Computed values

Task: estimate the Stillinger-Weber (force field) result for Zn7S3Te2Se2 in Imm2.
Answer: B0 88 GPa

Q: What does PBEsol give for Cd2HgZn2S5 in Cm?
A: The B0 is 67 GPa.

When Y2O3 (C-type cubic bixbyite, Ia-3) is measured, the bulk modulus is 147 GPa (powder, high-pressure XRD).
Q: What does r2SCAN give for yttrium oxide in C2/m?
A: The B0 is 152 GPa.

Q: What does r2SCAN give for Cs2K2CdP2 in R-3m?
A: The B0 is 16 GPa.

Experimentally, CrB4 (Pnnm) has a bulk modulus of 232 GPa.
Task: estimate the PBEsol result for oP10-chromium tetraboride.
Answer: B0 285 GPa

Task: estimate the PET-OMat-S (machine-learned potential) result for Ag7In2Sn in Cm.
Answer: B0 69 GPa

Task: estimate the PET-OMat-S (machine-learned potential) result for PtCoNi2Si2 in P4mm.
Answer: B0 201 GPa

Q: What does PBEsol give for CaLaSi2 in Cmcm?
A: The B0 is 58 GPa.

Task: estimate the PBEsol result for In6NP3As2 in Cm.
Answer: B0 67 GPa

Q: What does SevenNet-l3i5 (machine-learned potential) give for ordered Ge0.375Sn0.375Si0.25 in Cm?
A: The B0 is 59 GPa.

Task: estimate the PBEsol result for SrCd6Zn2Ag2 in Amm2.
Answer: B0 63 GPa

Q: What does PET-OMat-S (machine-learned potential) give for CaMg2Au3 in P4/mmm?
A: The B0 is 65 GPa.

Task: estimate the vdW-DF2 result for La3Au3As2PH3 in R3.
Answer: B0 56 GPa

Q: What does PET-MAD-S 1.6 (machine-learned potential) give for BaSnPbTe3 in C2/m?
A: The B0 is 36 GPa.

Task: estimate the PET-OMAD-S+D3(BJ) (machine-learned potential) result for NaAg2Cl3 in I4/mmm.
Answer: B0 49 GPa

Q: What does EAM (force field) give for WFePt2 in P4/mmm?
A: The B0 is 197 GPa.

Task: estimate the LDA result for K2CaBr4 in C2/m.
Answer: B0 20 GPa

Task: estimate the PBEsol result for TiRh2Co in C2/m.
Answer: B0 248 GPa

Task: estimate the PET-OMat-S+D3(BJ) (machine-learned potential) result for Zn4HgSeTe4 in P1.
Answer: B0 48 GPa

Task: estimate the PBEsol result for IrCo3Ni2 in P3m1.
Answer: B0 248 GPa

Task: estimate the PET-MAD-S 1.6 (machine-learned potential) result for Hf5ZrSi3 in Amm2.
Answer: B0 126 GPa

Task: estimate the MACE-MPA-0 (machine-learned potential) result for Ba3Sr3Ge2O2 in R-3m.
Answer: B0 45 GPa

Experimentally, HfO2 (PbCl2 type, Pnma) has a bulk modulus of 340 GPa.
Q: What does r2SCAN give for rutile hafnium oxide (remark: doubtful: two programs disagree under PBEsol)?
A: The B0 is 227 GPa.

Task: estimate the PBEsol result for PdAl4Si in I4_1/amd.
Answer: B0 99 GPa